{"compound": "rhombohedral HfPbO3", "space_group": "#161", "measured": "HfPbO3 (Pbam): volume = 14.10 Å³/atom (100 K, diffraction)", "method": "r2SCAN", "volume per atom [Å^3/atom]": 14.2}
{"compound": "tetragonal AlAsO4", "space_group": "#82", "measured": "AlAsO4 (P3121): volume = 13.63 Å³/atom (293 K, diffraction)", "method": "r2SCAN", "volume per atom [Å^3/atom]": 16.3}
{"compound": "triclinic SnPbF6", "space_group": "#1", "system": "ISPIN = 1", "method": "r2SCAN", "volume per atom [Å^3/atom]": 14.2}
{"compound": "Pb3Po2Se", "space_group": "P-3m1", "method": "r2SCAN+rVV10", "volume per atom [Å^3/atom]": 33.6}
{"compound": "tetragonal CuY2O5", "space_group": "#87", "system": "ISPIN = 1", "method": "r2SCAN+rVV10", "volume per atom [Å^3/atom]": 13.4}
{"compound": "cubic ZnLi3", "space_group": "#225", "method": "r2SCAN", "volume per atom [Å^3/atom]": 16.4}
{"compound": "BaHg2", "space_group": "Imma", "method": "r2SCAN+rVV10", "volume per atom [Å^3/atom]": 30.3}
{"compound": "hexagonal AlH3", "space_group": "#194", "measured": "AlH3 (Pnnm): volume = 9.52 Å³/atom (293 K, diffraction)", "method": "HSE06+D3", "volume per atom [Å^3/atom]": 9.5}
{"compound": "Y(NH2)3", "space_group": "R3c", "method": "r2SCAN", "volume per atom [Å^3/atom]": 10.3}
{"compound": "orthorhombic HBO2", "space_group": "#36", "measured": "HBO2 (P21/c): volume = 8.88 Å³/atom (diffraction)", "method": "r2SCAN+D4", "volume per atom [Å^3/atom]": 6.3}
{"compound": "cubic Tc2HfSb", "space_group": "#225", "method": "r2SCAN", "volume per atom [Å^3/atom]": 16.7}
{"compound": "Pb2La2O7", "space_group": "Fd-3m", "method": "r2SCAN", "volume per atom [Å^3/atom]": 15.2}
{"compound": "triclinic BiPb2NaTe4", "space_group": "#1", "method": "r2SCAN+rVV10", "volume per atom [Å^3/atom]": 33.5}
{"compound": "orthorhombic CoMgB", "space_group": "#62", "method": "r2SCAN", "volume per atom [Å^3/atom]": 11.3}
{"compound": "Cd3Se2Br2", "space_group": "P-4m2", "method": "r2SCAN+D4", "volume per atom [Å^3/atom]": 30.7}
{"compound": "monoclinic InScAu2S4", "space_group": "#10", "method": "r2SCAN", "volume per atom [Å^3/atom]": 23.5}
{"compound": "cubic CdZr3N", "space_group": "#221", "method": "r2SCAN+rVV10", "volume per atom [Å^3/atom]": 18.0}
{"compound": "trigonal Zn2MnAs2", "space_group": "#164", "method": "r2SCAN+rVV10", "volume per atom [Å^3/atom]": 18.3}
{"compound": "rhombohedral AlLaH6", "space_group": "#166", "method": "r2SCAN", "volume per atom [Å^3/atom]": 9.7}
{"compound": "orthorhombic CsClF2", "space_group": "#62", "method": "HSE06", "volume per atom [Å^3/atom]": 25.2}
{"compound": "monoclinic Sb2OSe2", "space_group": "#11", "method": "vdW-DF-cx", "volume per atom [Å^3/atom]": 22.5}
{"compound": "CaTiGeO5", "space_group": "Cc", "method": "HSE06", "volume per atom [Å^3/atom]": 12.2}
{"compound": "orthorhombic PbSrF5", "space_group": "#63", "method": "r2SCAN", "volume per atom [Å^3/atom]": 14.3}
{"compound": "tetragonal CuHfSiAs", "space_group": "#129", "method": "r2SCAN+rVV10", "volume per atom [Å^3/atom]": 15.7}